DFT results

Within HSE06 hybrid DFT, a neutral vacant manganese site (Vac_Mn) in MnNi5P (space group P4/mmm) (pure-element reservoirs, 28-atom supercell) (remark: doubtful: it includes the strain energy of another functional's geometry) is found to have a formation energy of 2.73 eV.
Substitutional zinc on the cobalt site (Zn_Co) in Hg2CuTi-type Mn2CoGe (Zn doping level: 25%) was studied in r2SCAN meta-GGA (remark: doubtful), where its density of states within about 0.4 eV of the Fermi level equals 0.523 states/eV per atom, its spin polarisation near the Fermi level equals 14.85 %, its net spin moment of the cell equals 11.04 μB and its largest spin moment on one atom equals 3.462 μB.
AsS2 (space group P2_1) was studied in HSE06 hybrid DFT, where its computed widest gap near the Fermi level equals 2.061 eV and its computed gap between filled and empty levels equals 2.061 eV.
M'-YTaO4 (space group P2/c) was studied in SevenNet-0 (machine-learned potential), where its volume equals 12.7 Å³/atom. When it is measured, the volume is 12.21 Å³/atom (diffraction).
Within MS-B86bl, a neutral Zr vacancy (16-fold site) in Zr4SiC2 (space group P21/m) (28-atom cell, from the pure elements) (remark: doubtful: it includes the strain energy of another functional's geometry) is found to have a formation energy of 4.21 eV.
A (101) slab of Pd4NiIn5 (space group P4/mmm) (d_slab = 12.6 Å) was studied in HISS, where its work function equals 4.45 eV.
A neutral vacant oxygen site (Vac_O) (site 1 of 6) in BaLaMnNbO6 (space group P1) (supercell of 30 atoms) was studied in DD-RSH-CAM (remark: not the ground state), where its computed widest gap near the Fermi level equals 1.849 eV, its computed gap between filled and empty levels equals 1.849 eV, its net spin moment of the cell equals 13 μB and its largest spin moment on one atom equals 4.476 μB.
Within HSE06 hybrid DFT, a (100) slab of CuIn (space group I4/m) (d_slab = 4.7 Å) is found to have a density of states within about 0.2 eV of the Fermi level of 0.354 states/eV per atom.
Within DFT (PBEsol), a (11-20) slab of LuScO3 (space group P6_3/mmc) (d_slab = 7.0 Å) is found to have an electron affinity of 1.93 eV.
Within rev-vdW-DF2, a sheet of VOCl (space group Pmmn) (1 ML) is found to have a work function of 5.36 eV.
Within r2SCAN+SOC, neutral ruthenium on the magnesium site (Ru_Mg) (site 2 of 3) in Mg3Ru (space group I4/mmm) (32-atom supercell, Ru-rich conditions) (remark: doubtful: it includes the strain energy of another functional's geometry) is found to have a formation energy of 0.99 eV.
Ti5NbCo4 (space group P4/mmm) was studied in optB88-vdW, where its net magnetic moment equals 0.23 μB/atom.
Within PBEsol0, a neutral vacant oxygen site (Vac_O) (site 6 of 8) in HfZrGe2O8 (space group Pm) (supercell of 24 atoms) is found to have a computed widest gap near the Fermi level of 3.718 eV and a computed gap between filled and empty levels of 3.718 eV.
Within r2SCAN+SOC, a neutral vacant platinum site (Vac_Pt) (site 5 of 5) in NbMoPt14 (space group P4/mmm) (supercell of 32 atoms) is found to have a density of states within about 0.4 eV of the Fermi level of 0.845 states/eV per atom.
Within PET-OMat-S (machine-learned potential), a sheet of HfTiS2Se2 (space group Pm) (1 ML) (remark: doubtful: it includes the strain energy of another functional's geometry) is found to have a formation energy of -1.32 eV/atom.
Within PBEsol+DMFT, Mo8Cr4S8AsSe15 (space group P3m1) is found to have a largest lasting moment of a d shell in the paramagnet of 0.959 μB and a largest instantaneous moment of a d shell of 2.240 μB.